First-principles data

* ZnSiS3, free-standing 2D crystal: DFT-PBE DOS at EF 0.228 states/eV per atom
* Al2GaIn3N6 (Cm, no. 8): PET-OMat-S (machine-learned potential) min. optical phonon freq. at Γ (imag. as negative) 88.31 cm⁻¹
* WSeTe (P-6m2, no. 187), +1.5% isotropic strain within the (0001) plane: PBE+D3(BJ) average electron effective mass 0.44 m0
* Ag3IBr2 (P-3m1, no. 164): GFN1-xTB (tight binding) G_VRH 11.46 GPa, Young's modulus (Voigt–Reuss–Hill average) 32.17 GPa, single-crystal elastic constant C11 72.01 GPa, single-crystal elastic constant C12 47.84 GPa, single-crystal elastic constant C13 49.78 GPa
* chalcopyrite copper gallium diselenide, pressurized to 4 GPa: WC volume per atom 20.7 Å³/atom; vs experiment: CuGaSe2 (I-42d) at ambient pressure: volume = 21.76 Å³/atom (293 K, diffraction)
* B2 PtAl (Pm-3m): MACE-MPA-0 (machine-learned potential) (remark: without LO-TO splitting) highest-frequency Γ mode without LO–TO splitting 189 cm⁻¹
* BaSrZr2O6 (Fm-3m), on the lattice of BaSrRu2O6: DFT-PBE computed energy gap 3.41 eV
* trirutile-type lithium hexafluorotitanate, -1.5% isotropic strain within the (001) plane: PET-MAD-S 1.6 (machine-learned potential) (remark: without LO-TO splitting) highest-frequency Γ mode without LO–TO splitting 701 cm⁻¹
* GeGa4Te7 (P-3m1, no. 164): vdW-DF electronic DOS in a window of about ±0.4 eV centered on the Fermi energy 0.478 states/eV per atom
* Zn2Pb4SeTe5 (Pm, no. 6): DFT-PBE volume per atom 34.6 Å³/atom
* brownmillerite In2Sr2O5, uniaxially strained by +1.6% along [100]: DFT-r2SCAN computed energy gap 1.39 eV
* AgInSe2 (R-3m): DFT-PBE (remark: doubtful: it includes the strain energy of another functional's geometry) energy per atom referenced to the I-42d structure 100.2 meV/atom
* InHgO2 (P6_3/mmc, no. 194): DFT-PBEsol volume per atom 15.8 Å³/atom
* ZnNi4Li3O8 (R-3m, no. 166): PBE+U maximum atom-resolved spin moment 1.600 μB
* PtAs2 (platinum diarsenide) (Pa-3, no. 205): DFT-PBE bulk modulus B0 136 GPa; vs experiment: bulk modulus = 224 GPa (cubic pyrite, powder, synchrotron X-ray diffraction in diamond anvil cell)
* NiCoSi4 (R-3m, no. 166): DFT-PBE electronic DOS in a window of about ±0.4 eV centered on the Fermi energy 0.203 states/eV per atom
* NbVO4 (Cmmm, no. 65), with the lattice vectors of CrNbO4: DFT-PBEsol total magnetic moment per atom 0.31 μB per atom
* AlIn2P3 (P3m1, no. 156): PET-OMAD-S+D3(BJ) (machine-learned potential) volume per atom 23.0 Å³/atom
* PbCdS2 (P4/mmm, no. 123): DFT-PBE computed energy gap 0.00 eV
* Cu2O (Pn-3m), at 2 GPa: GW (G₀W₀@PBE) computed energy gap 1.26 eV; vs experiment: Cu2O (Pn-3m) at ambient pressure: band gap = 2.2 eV (direct)
* Ge2SSe (C2/m, no. 12): MACE-MPA-0 (machine-learned potential) volume per atom 21.5 Å³/atom
* Al6Cu2Mo2Ta (Cm, no. 8), +0.8% isotropic strain within the (001) plane: PET-OMat-S (machine-learned potential) strain-induced change in total energy 0.917 meV/atom, mean in-plane stress σ∥ (positive = tensile) 1.218 GPa
* Ge2SbScTe5 (P3m1), +1.2% biaxial strain in the (0001) plane: rVV10 computed direct band gap 0.421 eV
* Cd4SSe2Te (P3m1), +2% biaxial strain in the (0001) plane: DFT-PBEsol lattice constant a 4.418 Å, lattice constant c 13.90 Å, mass per unit volume 5.423 g cm⁻³, average nearest-neighbor distance 2.633 Å, shortest Se–neighbor distance in the first coordination shell 2.640 Å, d_max from Se to its first coordination shell 2.669 Å
* MgCd2SeTe2 (P3m1, no. 156): DFT-PBE (remark: without LO-TO splitting) highest-frequency Γ mode without LO–TO splitting 282 cm⁻¹
* ZrHfNO (R3m, no. 160): DFT-PBE electronic DOS in a window of about ±0.2 eV centered on the Fermi energy 0.352 states/eV per atom, Fermi-surface average of vF 6.593 10⁵ m/s
* anatase titanium dioxide (I4_1/amd, no. 141), uniaxially strained by +1% along [110]: DFT-HSE06 computed direct band gap 3.869 eV; vs experiment: unstrained TiO2 (anatase, I41/amd): smallest direct gap = 3.5 eV
* NiCo2PtB4 (Pm, no. 6), -1.5% isotropic strain within the (100) plane: PET-OMat-S (machine-learned potential) strain-induced change in total energy 4.398 meV/atom, mean in-plane stress σ∥ (positive = tensile) -5.532 GPa
* Mn3CoFe3 (Cm, no. 8): DFT-PBEsol (remark: doubtful) electronic DOS in a window of about ±0.2 eV centered on the Fermi energy 1.543 states/eV per atom
* SnGe3 (R3m), +2% uniaxial strain along [0001], other dimensions held: DFT-PBE electronic DOS in a window of about ±0.2 eV centered on the Fermi energy 0.092 states/eV per atom, strain-induced change in total energy 3.502 meV/atom, uniaxial stress (tension positive) 2.043 GPa
* MoSe2 (molybdenum diselenide), free-standing 2D crystal, with the lattice vectors of MoS2: DFT-HSE06 EA 3.62 eV
* AgFeO2 (silver ferrite) (R-3m, no. 166), uniaxially strained by +1.5% along [1-100]: WC total magnetic moment per atom 0.26 μB per atom